Simulation summary

* ordered Zr0.2Hf0.8N [I4/mmm]: PET-OMat-S (machine-learned potential) (remark: without LO-TO splitting) highest optical phonon frequency at Γ 515 cm-1
* cubic Ag2O [Pn-3m]: PET-MAD-S 1.6 (machine-learned potential) (remark: without LO-TO splitting) highest optical phonon frequency at Γ 542 cm-1 [observed: highest zone-centre phonon = 540 cm⁻¹ (powder, 300 K, far-infrared absorption)]
* L12 InLa3 [Pm-3m]: r²SCAN+SOC (remark: without LO-TO splitting) highest optical phonon frequency at Γ 98 cm-1
* hcp Y [P63/mmc], +0.75% uniaxial strain along [11-20]: r2SCAN (remark: without LO-TO splitting) highest optical phonon frequency at Γ 160 cm-1
* ordered Hf0.5Zr0.5O2 [P-4m2], +3.6% biaxial strain in the (001) plane: PBE (remark: without LO-TO splitting) highest optical phonon frequency at Γ 603 cm-1
* δ-WN [P-6m2], +3.6% uniaxial strain along [1-100], other dimensions held: PBEsol (remark: without LO-TO splitting) highest optical phonon frequency at Γ 461 cm-1
* InBP2 [P-4m2], +3% biaxial strain in the (001) plane: PBE+D4 (remark: without LO-TO splitting) highest optical phonon frequency at Γ 619 cm-1
* sodium niobium sulfide NaNbS2 [P63/mmc], -2.4% biaxial strain in the (10-10) plane: PBE (remark: without LO-TO splitting) highest optical phonon frequency at Γ 417 cm-1
* 1T-HfSe2 [P-3m1], +1% biaxial strain in the (0001) plane: PBE+D3(BJ) (remark: without LO-TO splitting) highest optical phonon frequency at Γ 215 cm-1
* ordered In0.5Ga0.5Se0.25Te0.75 [Fmm2], +1.2% biaxial strain in the (001) plane: PET-OMAD-S (machine-learned potential) (remark: without LO-TO splitting) highest optical phonon frequency at Γ 232 cm-1
* In2AsP [P-4m2], +2% uniaxial strain along [001]: PBE (remark: without LO-TO splitting) highest optical phonon frequency at Γ 277 cm-1
* ordered Si0.5Ge0.5 [Pmma], +5.4% shear strain between [010] and [100]: GFN1-xTB (tight binding) (remark: without LO-TO splitting) highest optical phonon frequency at Γ 432 cm-1 [observed: Si0.5Ge0.5 (diamond-type random alloy, Fd-3m): highest zone-centre phonon = 490 cm⁻¹ (film, 300 K, Raman scattering)]
* Ca-Hf-Pt compound CaHfPt10 [P6/mmm]: PET-OMat-S (machine-learned potential) (remark: without LO-TO splitting) highest optical phonon frequency at Γ 257 cm-1
* hcp Ag [P63/mmc], -1% biaxial strain in the (0001) plane: LDA (remark: without LO-TO splitting) highest optical phonon frequency at Γ 187 cm-1
* ordered GaP0.4As0.4Sb0.2 [Imm2]: PET-MAD-S 1.6 (machine-learned potential) (remark: without LO-TO splitting) highest optical phonon frequency at Γ 354 cm-1
* titanium silver silicide TiAgSi2 [P4/nmm]: PET-OMAD-S (machine-learned potential) (remark: without LO-TO splitting) highest optical phonon frequency at Γ 320 cm-1
* W-Ir-Ag compound W2IrAg [Pmm2]: PBE (remark: without LO-TO splitting) highest optical phonon frequency at Γ 216 cm-1
* ordered Na0.25Li0.75H [Pmmm]: PBE (remark: without LO-TO splitting) highest optical phonon frequency at Γ 1129 cm-1
* ordered Mn2Ga0.5Al0.5P2 [C2/m]: SevenNet-0 (machine-learned potential) (remark: doubtful: it relaxed to a cell whose proportions differ from the given one's by over 8%; without LO-TO splitting) highest optical phonon frequency at Γ 390 cm-1
* rock-salt TaC [Fm-3m]: PBEsol (remark: without LO-TO splitting) highest optical phonon frequency at Γ 563 cm-1
* ordered Cd0.5Hg0.5S0.5Se0.5 [R3m], at 4 GPa: PET-MAD-S 1.6 (machine-learned potential) (remark: without LO-TO splitting) highest optical phonon frequency at Γ 268 cm-1
* indium gallium aluminum antimonide InGaAlSb3 [P3m1]: r²SCAN+D3(BJ) (remark: without LO-TO splitting) highest optical phonon frequency at Γ 322 cm-1
* beta-tin Si [I41/amd]: LAK (remark: without LO-TO splitting) highest optical phonon frequency at Γ 341 cm-1 [observed: Si (Fd-3m): highest zone-centre phonon = 520 cm⁻¹ (Raman scattering)]
* MnGe3S2Se2 [Imm2]: MACE-MPA-0 (machine-learned potential) (remark: without LO-TO splitting) highest optical phonon frequency at Γ 208 cm-1
* ordered Zr0.5Ti0.5Ge [Cmmm]: PET-OMAD-S (machine-learned potential) (remark: without LO-TO splitting) highest optical phonon frequency at Γ 280 cm-1
* ZnCd2Se2Te [Immm]: PET-OMat-S (machine-learned potential) (remark: without LO-TO splitting) highest optical phonon frequency at Γ 133 cm-1
* Ga5Sb4Bi [Cm]: PET-OMat-S (machine-learned potential) (remark: without LO-TO splitting) highest optical phonon frequency at Γ 210 cm-1
* beta-ZnPd [P4/mmm]: MACE-MPA-0 (machine-learned potential) (remark: without LO-TO splitting) highest optical phonon frequency at Γ 176 cm-1
* 1T-PtSe2, +2.4% biaxial strain in the (0001) plane, other dimensions held: vdW-DF-C09 (remark: without LO-TO splitting) highest optical phonon frequency at Γ 207 cm-1
* cadmium sulfide CdS [F-43m], on the lattice of CdSe: PBEsol (remark: without LO-TO splitting) highest optical phonon frequency at Γ 180 cm-1 [observed: CdS (F-43m): highest zone-centre phonon = 246 cm⁻¹ (film, 4.1 nm, 100 K, in situ resonant Raman)]
* Nb-W compound NbW [Cmmm], on the lattice of VW: r2SCAN (remark: without LO-TO splitting) highest optical phonon frequency at Γ 311 cm-1
* niobium titanium silicide NbTi3Si4 [Pmmm]: PET-OMAD-S (machine-learned potential) (remark: without LO-TO splitting) highest optical phonon frequency at Γ 389 cm-1